Computed values

## tetragonal AsBaRu [P4/nmm]
r2SCAN results
lowest zone-centre optic mode frequency (negative when imaginary): 62.21 cm-1

## trigonal AlAs6Ga4Sc [P3m1]
r2SCAN results
lowest zone-centre optic mode frequency (negative when imaginary): 24.20 cm-1

## tetragonal FeTi4 [I4/m]
r2SCAN results
lowest zone-centre optic mode frequency (negative when imaginary): 81.37 cm-1

## tetragonal Fe4Nb [I4/mmm]
r2SCAN results
lowest zone-centre optic mode frequency (negative when imaginary): 132.4 cm-1

## AuCd-type IrMo, +1% biaxial strain parallel to (001)
HSE06 results
lowest zone-centre optic mode frequency (negative when imaginary): -76.70 cm-1

## rhombohedral As2B4PSb [R3m], -0.5% biaxial strain parallel to (11-20)
SevenNet-l3i5 (machine-learned potential) results
lowest zone-centre optic mode frequency (negative when imaginary): 78.91 cm-1

## Y2AuGe [Amm2]
HSE06 results
lowest zone-centre optic mode frequency (negative when imaginary): 86.79 cm-1

## alpha-N3Rb
r2SCAN results
lowest zone-centre optic mode frequency (negative when imaginary): 67.85 cm-1
average ε∞: 2.460
zero-frequency electronic refractive index (directional average): 1.568
birefringence (ne − no): -0.196

## rhombohedral AlGa5InSb7 [R3m]
PET-MAD-S 1.6 (machine-learned potential) results
lowest zone-centre optic mode frequency (negative when imaginary): 23.55 cm-1

## tetragonal O3RuSr [I4/mcm], +1% biaxial strain parallel to (110)
PET-OMat-S (machine-learned potential) results
lowest zone-centre optic mode frequency (negative when imaginary): -81.40 cm-1

## tetragonal Cd4MgS5 [I-4]
PET-OMAD-S+D3(BJ) (machine-learned potential) results
lowest zone-centre optic mode frequency (negative when imaginary): 54.28 cm-1
average lattice thermal conductivity at 300 K: 6.329 W m⁻¹ K⁻¹
lattice thermal conductivity perpendicular to the c axis at 300 K: 6.406 W m⁻¹ K⁻¹
c-axis lattice thermal conductivity at 300 K: 6.174 W m⁻¹ K⁻¹
κl,avg (300 K, no isotope scattering): 6.468 W m⁻¹ K⁻¹

## trigonal AsIn4P2Sb [P3m1]
PBEsol results
lowest zone-centre optic mode frequency (negative when imaginary): 29.27 cm-1

## orthorhombic Ge2HfO8Pb [Pmmm]
PET-MAD-S 1.6 (machine-learned potential) results
lowest zone-centre optic mode frequency (negative when imaginary): 75.63 cm-1
average lattice thermal conductivity at 300 K: 13.94 W m⁻¹ K⁻¹
κl,avg (300 K, no isotope scattering): 14.06 W m⁻¹ K⁻¹

## orthorhombic O2Te [Fdd2]
PBEsol results
remark: doubtful: it relaxed to a cell whose proportions differ from the given one's by over 8%
lowest zone-centre optic mode frequency (negative when imaginary): 139.4 cm-1
average ε∞: 5.141
zero-frequency electronic refractive index (directional average): 2.267
experiment: O2Te (alpha, tetragonal paratellurite, P41212): electronic permittivity = 5.38 (single crystal, along c, 300 K, FT-IR reflectance); O2Te (phase not stated): refractive index = 2.26 (single crystal, at 630 nm, anomalous Bragg diffraction geometry)

## cubic Cr7Ge [Pm-3], -1% biaxial strain parallel to (001)
r2SCAN results
lowest zone-centre optic mode frequency (negative when imaginary): 160.3 cm-1

## monoclinic Ge3S2Se2Sn3Te2 [Cm]
PBEsol results
remark: doubtful: differences from other cells or methods may come from unequal k-meshes, smearings or other settings
lowest zone-centre optic mode frequency (negative when imaginary): -33.40 cm-1

## monoclinic MgS4W [P2/c]
PBEsol results
lowest zone-centre optic mode frequency (negative when imaginary): 46.64 cm-1

## cubic CdF6K2 [Fm-3m]
PBEsol results
lowest zone-centre optic mode frequency (negative when imaginary): 16.64 cm-1

## W3MoRu2 [Cmmm], on the lattice of Nb3MoRu2
PET-OMAD-S (machine-learned potential) results
lowest zone-centre optic mode frequency (negative when imaginary): -57.81 cm-1

## rhombohedral AsCdGaO [R3m]
r2SCAN results
lowest zone-centre optic mode frequency (negative when imaginary): 61.44 cm-1

## CaSn2 [P-3m1], +3% uniaxial strain along [11-20]
PBEsol results
lowest zone-centre optic mode frequency (negative when imaginary): 133.3 cm-1

## cubic F6SrZr [Fm-3m]
PBEsol results
lowest zone-centre optic mode frequency (negative when imaginary): 29.15 cm-1
average ε∞: 1.920
zero-frequency electronic refractive index (directional average): 1.386
birefringence (ne − no): 0.000

## Ti2RhPtGa2 [P-6m2], +2.4% biaxial strain in the (0001) plane, other dimensions held
r2SCAN results
lowest zone-centre optic mode frequency (negative when imaginary): 57.41 cm-1

## trigonal Pt2S8Se2Sn3 [P3m1], -1% [11-20] uniaxial strain
r2SCAN+D3(BJ) results
lowest zone-centre optic mode frequency (negative when imaginary): 13.93 cm-1

## tetragonal AlNb2Zr [P4/mmm]
PET-OMAD-S (machine-learned potential) results
lowest zone-centre optic mode frequency (negative when imaginary): 123.9 cm-1

## rhombohedral GeSi3V4 [R3]
r2SCAN results
lowest zone-centre optic mode frequency (negative when imaginary): 143.2 cm-1

## orthorhombic CGe3PbSi3 [Pmm2], +2.4% biaxial strain parallel to (100)
PET-MAD-S 1.6 (machine-learned potential) results
lowest zone-centre optic mode frequency (negative when imaginary): 79.98 cm-1

## TiRuAl2 [F-43m]
r2SCAN results
lowest zone-centre optic mode frequency (negative when imaginary): 193.8 cm-1
average lattice thermal conductivity at 300 K: 14.86 W m⁻¹ K⁻¹
κl,avg (300 K, no isotope scattering): 15.33 W m⁻¹ K⁻¹

## hexagonal PbSSeZn [P63mc], 1 GPa
rVV10 results
lowest zone-centre optic mode frequency (negative when imaginary): 18.32 cm-1

## cubic GeMg2Se4 [Fd-3m], 1.5 GPa
PBEsol results
lowest zone-centre optic mode frequency (negative when imaginary): 48.33 cm-1

## orthorhombic PtSr2Zn [Amm2]
PET-OMAD-S (machine-learned potential) results
lowest zone-centre optic mode frequency (negative when imaginary): 78.93 cm-1

## cubic O3Re, 3 GPa
PET-OMAD-S (machine-learned potential) results
lowest zone-centre optic mode frequency (negative when imaginary): 355.4 cm-1